| compound | space group | system | measured | theory | remark | result |
|---|---|---|---|---|---|---|
| TaZnAl2 | I4/mmm | - | - | DFT-r2SCAN | - | unit-cell edge length a 3.810 Å; length of lattice vector c 8.602 Å; calculated density 7.987 g/cm3; average distance from each atom to its closest neighbor 2.694 Å |
| HfZrPt2Ga4 | Amm2 | - | - | r²SCAN-L | - | DOS within ~0.2 eV of EF 0.386 states/eV per atom |
| TiRhIrIn | F-43m | - | - | r²SCAN+rVV10 | - | heat of formation -0.69 eV/atom |
| Sc2IrCu | Fm-3m | - | - | PET-OMat-S (machine-learned potential) | - | cell volume per atom 17.0 Å3/atom |
| BaZn2Pb3S6 | C2/m | - | - | MACE-MPA-0+D3(BJ) (machine-learned potential) | - | heat of formation -0.79 eV/atom |
| LaFeCo2 | R-3m | - | - | DFT-r2SCAN | - | DOS within ~0.2 eV of EF 0.767 states/eV per atom; average band velocity magnitude at EF 2.966 10⁵ m/s; spin polarisation near the Fermi level -40.80 %; maximum local spin moment 2.694 μ_B |
| Mg2Pb2SnS5 | R3m | at 3 GPa | - | DFT-r2SCAN | - | unit-cell edge length a 3.905 Å; length of lattice vector c 49.27 Å; calculated density 5.679 g/cm3; average distance from each atom to its closest neighbor 2.732 Å; minimum first-shell coordination distance d_min of Pb 2.903 Å; longest Pb–neighbour distance in the first coordination sphere 2.934 Å |
| indium monoselenide | I4/mmm | - | InSe (phase not stated): band gap = 1.2 eV | DFT (LDA) | - | calculated electronic band gap 0.00 eV |
| TiMoRu3Ni3 | P4mm | - | - | PET-OMat-S (machine-learned potential) | - | wavenumber of the lowest-lying optical phonon at the Brillouin zone centre (negative if imaginary) 128.5 1/cm |
| copper(I) tetracyanoborate | P-43m | - | - | N12 | - | cell volume per atom 15.5 Å3/atom |
| Ca3CuAg2 | P4/mmm | - | - | DFT-PBEsol | - | single-crystal elastic constant C33 55.08 GPa; single-crystal elastic constant C44 22.81 GPa; Drude plasma energy ħω_p averaged over directions 6.128 eV; intraband plasma energy for polarisation parallel to the basal plane 6.086 eV; ħω_p,c 6.212 eV; orientationally averaged ρλ figure of merit 9.609 10⁻¹⁶ Ω m² |
| Al2At3 | I41/amd | - | - | DFT-HSE06 | - | cell volume per atom 37.2 Å3/atom |
| Pb2ZnSSe2 | P-3m1 | - | - | TM | - | DOS within ~0.2 eV of EF 0.011 states/eV per atom |
| magnesium molybdate | P21/c | - | - | DFT-HSE06 | - | wavenumber of the lowest-lying optical phonon at the Brillouin zone centre (negative if imaginary) 15.27 1/cm |
| HfTi2Fe | Immm | - | - | DFT-HSE06 | without LO-TO splitting | highest Γ-point phonon frequency 268 1/cm |
| BeHg2ZnTe4 | R3m | +1.2% biaxial strain in the (10-10) plane | - | GW (G0W0@r²SCAN) | - | calculated electronic band gap 0.70 eV |
| Sr2BiNbO6 | R-3 | - | - | DFT-r2SCAN | - | wavenumber of the lowest-lying optical phonon at the Brillouin zone centre (negative if imaginary) -35.81 1/cm; mean clamped-ion dielectric constant 5.368; polarization-averaged long-wavelength refractive index 2.317; birefringence Δn (ne − no) -0.026 |
| BeCd2Zn5S8 | R3m | - | - | DFT-HSE06 | - | cell volume per atom 20.5 Å3/atom |
| ZrTaSi | P4/nmm | - | - | DFT-PBEsol | - | single-crystal elastic constant C11 207.7 GPa; single-crystal elastic constant C12 210.3 GPa; single-crystal elastic constant C13 82.07 GPa; single-crystal elastic constant C33 352.6 GPa; single-crystal elastic constant C44 93.01 GPa; Drude plasma energy ħω_p averaged over directions 4.197 eV |
| hcp Ir | P63/mmc | - | - | MEAM (force field) | - | structural energy difference ΔE relative to the fcc phase 39.87 meV atom⁻¹ |
| RhCu4 | I4/m | - | - | optB88-vdW | - | heat of formation 0.03 eV/atom |
| In2AlGa3P6 | P1 | - | - | DFT-r2SCAN | - | static dielectric constant 11.6 |
| Cs5AuO2Se | P4/mmm | on the lattice of Cs5AuO2Te | - | DFT-r2SCAN | - | wavenumber of the lowest-lying optical phonon at the Brillouin zone centre (negative if imaginary) 26.34 1/cm |
| TaNi2Cu | P4/mmm | - | - | DFT (LDA) | - | DOS within ~0.2 eV of EF 1.059 states/eV per atom; average band velocity magnitude at EF 2.294 10⁵ m/s |
| AlB2-type scandium diboride | - | - | volume = 10.08 Å³/atom (diffraction) | AM05 | - | cell volume per atom 9.8 Å3/atom |
| CoPdSi | F-43m | - | - | DFT-PBEsol | - | cell volume per atom 13.4 Å3/atom |
| Hf2CrN | R-3m | - | - | r²SCAN-L | - | total magnetic moment per atom 0.81 μB per atom |
| LaCuAs | P-6m2 | - | - | vdW-DF-C09 | - | DOS within ~0.2 eV of EF 0.876 states/eV per atom; average band velocity magnitude at EF 2.766 10⁵ m/s |
| Al5Ga | C2 | - | - | DFT-r2SCAN | doubtful: the cell and its end members may not have kept one structure | ΔE_mix vs. R-3m Ga and R-3m Al -33.91 meV atom⁻¹ |
| SnSiC | Imm2 | - | - | DFT-PBEsol | - | wavenumber of the lowest-lying optical phonon at the Brillouin zone centre (negative if imaginary) 85.10 1/cm |
| ordered Ga0.5Al0.5N | P-4m2 | +0.8% biaxial strain in the (001) plane | - | DFT-HSE06 | - | cell volume per atom 11.0 Å3/atom |
| Ru7Ir | Fmm2 | - | - | GFN1-xTB (tight binding) | - | cell volume per atom 14.2 Å3/atom |